Calculated properties

Q: What does r²SCAN+rVV10 give for Ge2Te3 in C2/c, monoclinic?
A: The volume per atom is 34.8 Å³/atom.

Task: estimate the r2SCAN result for Mg in dilute solid solution in Fe2CoSn in F-43m, cubic.
Answer: solution energy of Mg 0.27 eV, enthalpy of dissolution per Mg atom at saturation 0.66 eV and Mg solute misfit volume ΔV 9.9 Å3

Q: What does rev-vdW-DF2 give for NbWS4 in Pmmn, orthorhombic?
A: The volume per atom is 18.7 Å³/atom.

Task: estimate the r2SCAN result for A15 Nb3Ga.
Answer: volume per atom 17.2 Å³/atom
In the lab, it shows a volume of 17.21 Å³/atom (diffraction).